We ran DFT-r2SCAN on hexagonal Ti2AgAl3 (P63/mmc, No. 194) and found that its volume is 16 Å^3/atom.
When orthorhombic V6WMn (Cmmm, No. 65) is calculated with DFT-PBEsol, the volume is 13 Å^3/atom.
When orthorhombic phosphoryl tribromide (Pmn21, No. 31) is calculated with MACE-MPA-0+D3(BJ) (machine-learned potential), the volume is 32 Å^3/atom. Experimentally, POBr3 (Pnma) has a volume of 29.13 Å³/atom (diffraction).
When rhombohedral Pb4SrTe5 (R-3m, No. 166) ((0001) in-plane biaxial strain of -1.6%) is calculated with DFT-r2SCAN, the volume is 35 Å^3/atom.
When tetragonal Cu2HgSnS4 (I-42m, No. 121) ((001) in-plane biaxial strain of -3%) is calculated with DFT-r2SCAN, the volume is 21 Å^3/atom.
We ran DFT-PBEsol on monoclinic Hg2Ge2PAs3 (C2, No. 5) ((001) in-plane biaxial strain of -0.5%) and found that its volume is 24 Å^3/atom.
We ran DFT-r2SCAN on stibivanite-2M (Sb2VO5) (↑↓↑↓ spin stacking of (001) planes) and found that its volume is 15 Å^3/atom. Experiment gives Sb2VO5 (C2/c) a volume of 14.76 Å³/atom (diffraction).
When WPtS2Se2 (Cm) is calculated with rev-vdW-DF2, the volume is 20 Å^3/atom.
When NiIrGe2 (P21/c) (-0.75% biaxial strain in the (001) plane) is calculated with DFT-PBEsol, the volume is 14 Å^3/atom.
When hexagonal TiFe6Ge4Si2 (P6/mmm, No. 191) is calculated with PET-OMat-S (machine-learned potential), the volume is 13 Å^3/atom.
We ran DFT-PBEsol on trigonal Ni4In3Sn2Sb (P3m1, No. 156) ((0001) in-plane biaxial strain of -1.2%) and found that its volume is 18 Å^3/atom.
When Sc2CuC2 (C2/m) (-3% uniaxial strain along [001]) is calculated with DFT-PBEsol, the volume is 13 Å^3/atom.
When Zr3TiSe4 (Fdd2) (-2.4% biaxial strain in the (100) plane) is calculated with DFT-PBEsol, the volume is 18 Å^3/atom.
When orthorhombic MgZn5S6 (C222, No. 21) is calculated with DFT-r2SCAN, the volume is 20 Å^3/atom.
When CoAu5In2Bi2 (P3m1) (at 1 GPa) is calculated with PET-OMat-S (machine-learned potential), the volume is 22 Å^3/atom.
We ran DFT-r2SCAN on rhombohedral Pd3Pt2Ni3 (R3m, No. 160) (spin-paired calculation) and found that its volume is 14 Å^3/atom.